Simulation summary

SbSBr (Pnma); PBE+D3(BJ); mean atomic volume 26.1 A^3/atom [expt.: volume = 26.75 Å³/atom (diffraction)]
RbVCrO6 (Imma), P = 4 GPa; PET-OMat-S (machine-learned potential); mean atomic volume 13.1 A^3/atom
rock-salt AgF; DFT (PBE); mean atomic volume 15.8 A^3/atom [expt.: volume = 14.89 Å³/atom (diffraction)]
α-Si3N4 (P31c); PET-OMAD-S (machine-learned potential); mean atomic volume 10.5 A^3/atom [expt.: volume = 10.49 Å³/atom (diffraction)]
EuBaHfTiO6 (F-43m); CHGNet 0.3.0+D3(BJ) (machine-learned potential); mean atomic volume 13.3 A^3/atom
rhombohedral GaLaO3, (0001) plane strained biaxially by -1.2%; DFT (PBE); mean atomic volume 12.0 A^3/atom [expt.: unstrained GaLaO3 (R-3c): volume = 11.91 Å³/atom (diffraction)]
ordered Sn0.5Si0.5O2 (F222), (001) plane strained biaxially by -2%; rigid-ion Morse (force field); mean atomic volume 17.9 A^3/atom
ZnAl6SiN8 (Pm), (010) plane strained biaxially by +0.75%; DFT (PBE); mean atomic volume 10.8 A^3/atom
ordered Ta0.5Nb0.5W (Pmmm); DFT (PBE); mean atomic volume 17.0 A^3/atom
cubic perovskite CsCdF3 (Pm-3m), (001) plane strained biaxially by -2.4%; DFT (PBEsol); mean atomic volume 17.2 A^3/atom
B2 NiMn (Pm-3m); DFT (PBEsol); mean atomic volume 11.8 A^3/atom [expt.: volume = 13.23 Å³/atom (diffraction)]
tetrataenite (NiFe), (001) plane strained biaxially by -2%; DFT (PBE); mean atomic volume 11.2 A^3/atom [expt.: unstrained NiFe (P4/mmm): volume = 11.49 Å³/atom (diffraction)]
MnP-type PtGe, (001) plane strained biaxially by -2.4%; MACE-MPA-0 (machine-learned potential); mean atomic volume 16.5 A^3/atom [expt.: unstrained PtGe (Pnma): volume = 16.08 Å³/atom (diffraction)]
ordered WS0.75Se1.25 (P3m1), (0001) plane strained biaxially by +1%; PET-MAD-S 1.6+D3(BJ) (machine-learned potential); mean atomic volume 20.0 A^3/atom
TaRuIrCo (Pmmm), +0.8% uniaxial strain along [100]; r2SCAN meta-GGA; mean atomic volume 13.8 A^3/atom
ordered Hg0.2Zn0.8S (R3m), under uniaxial strain of +0.5% in the [1-100] direction; MACE-MPA-0 (machine-learned potential); mean atomic volume 21.5 A^3/atom
Ta2Nb2CN3 (I4/mmm); r2SCAN meta-GGA; mean atomic volume 10.8 A^3/atom
CdZnW2O8 (P2); PET-OMat-S (machine-learned potential); mean atomic volume 12.4 A^3/atom
B1 AlN, P = 3 GPa; PET-MAD-S 1.6 (machine-learned potential); mean atomic volume 8.1 A^3/atom [expt.: AlN (P63mc) at ambient pressure: volume = 10.43 Å³/atom (diffraction)]
Au (Fm-3m); CHGNet 0.3.0 (machine-learned potential); mean atomic volume 18.1 A^3/atom [expt.: volume = 16.88 Å³/atom (293 K, diffraction)]
In7GaAsSb7 (R3m), under uniaxial strain of +2.4% in the [0001] direction; PET-OMat-S (machine-learned potential); mean atomic volume 35.4 A^3/atom
nickeline (NiAs) (P63/mmc); PET-OMat-S (machine-learned potential); mean atomic volume 14.4 A^3/atom [expt.: volume = 14.07 Å³/atom (diffraction)]
NbWGe2Si2 (Amm2); PET-OMat-S (machine-learned potential); mean atomic volume 15.1 A^3/atom
ZrTi3Si8 (Amm2), -1.5% uniaxial strain along [100]; r2SCAN meta-GGA; mean atomic volume 14.7 A^3/atom
Ba3SrZr2Nb2O12 (I4mm); DFT (PBEsol); mean atomic volume 13.9 A^3/atom
tetragonal perovskite BaTiO3; DFT-LDA; mean atomic volume 12.4 A^3/atom [expt.: volume = 12.81 Å³/atom (298 K, diffraction)]
ordered In0.75Al0.25As (R3m), (0001) plane strained biaxially by -0.8%; DFT (PBEsol); mean atomic volume 26.5 A^3/atom
Os2FeO6 (P21/c); PBE+U; mean atomic volume 11.0 A^3/atom
YNbO4 (P-4m2), at 16 GPa; MACE-MPA-0 (machine-learned potential); mean atomic volume 10.9 A^3/atom [expt.: YNbO4 (C2/c) at ambient pressure: volume = 12.36 Å³/atom (diffraction)]
SrPbBr4 (P4/nmm); PET-MAD-S 1.6+D3(BJ) (machine-learned potential); mean atomic volume 32.1 A^3/atom
HfTi2O6 (C2); PET-OMat-S (machine-learned potential); mean atomic volume 21.5 A^3/atom
cubic GaP, (110) plane strained biaxially by +2%; PET-OMAD-S (machine-learned potential); mean atomic volume 20.7 A^3/atom [expt.: unstrained GaP (F-43m): volume = 20.24 Å³/atom (diffraction)]